{"formula": "SnHg₂F₆", "sg": "No. 148", "xc": "HSE06", "computed minimum direct energy gap [eV]": 4.00}
{"formula": "CrMnRbS₂", "sg": "No. 119", "xc": "r2SCAN", "total magnetic moment per atom [Bohr magnetons per atom]": 2.0}
{"formula": "Ag₃Mn₃SbAs₂", "sg": "No. 189", "xc": "r2SCAN", "V/N [Å3/atom]": 19}
{"formula": "CaSm3H6", "sg": "R-3m", "xc": "PBE", "mass per unit volume [g/cm³]": 5.27, "ΔE vs. competing phases [meV/atom]": 19, "D(E_F) [per eV per atom]": 0.40}
{"formula": "Lu₃Li₃Te₂O₁₂", "sg": "No. 146", "xc": "HSE06", "computed minimum direct energy gap [eV]": 5.09, "mass per unit volume [g/cm³]": 7.05}
{"formula": "Zn₄SmAs₄", "sg": "No. 164", "xc": "r2SCAN", "remark": "4f moments left out", "total magnetic moment per atom [Bohr magnetons per atom]": 0.0}
{"formula": "RhAs2", "sg": "P21/c", "xc": "r2SCAN", "V/N [Å3/atom]": 17}
{"formula": "ScNi", "sg": "Cmcm", "xc": "r2SCAN", "V/N [Å3/atom]": 16, "experiment": "ScNi (Pm-3m): volume = 15.94 Å³/atom (diffraction)"}
{"formula": "Ni₂Y₂Li", "sg": "No. 127", "xc": "r2SCAN+rVV10", "ΔH_f [eV/atom]": -0.2}
{"formula": "TlK₂SbTe₄", "sg": "No. 121", "xc": "r2SCAN+rVV10", "total magnetic moment per atom [Bohr magnetons per atom]": 0.0}
{"formula": "TiBa₂PoO₆", "sg": "No. 146", "xc": "HSE06", "computed energy gap [eV]": 3.1}
{"formula": "PbPdF4", "sg": "I4/mcm", "xc": "HSE06", "computed energy gap [eV]": 3.2}
{"formula": "Ta9S", "sg": "P4/nmm", "xc": "r2SCAN+rVV10", "mass per unit volume [g/cm³]": 15.65, "ΔE vs. competing phases [meV/atom]": 21, "cohesion energy [eV/atom]": 8.03, "D(E_F) [per eV per atom]": 0.97}
{"formula": "Ba₂SiO₃S", "sg": "No. 166", "xc": "PBE", "ΔH_f [eV/atom]": -2.6}
{"formula": "α-rubidium tetrafluoroaluminate", "sg": "No. 127", "xc": "PBE", "mass per unit volume [g/cm³]": 3.57, "ΔE vs. competing phases [meV/atom]": -11, "cohesion energy [eV/atom]": 4.81}
{"formula": "Pb2Mn3O8", "sg": "C2/m", "xc": "PBE", "computed minimum direct energy gap [eV]": 1.17}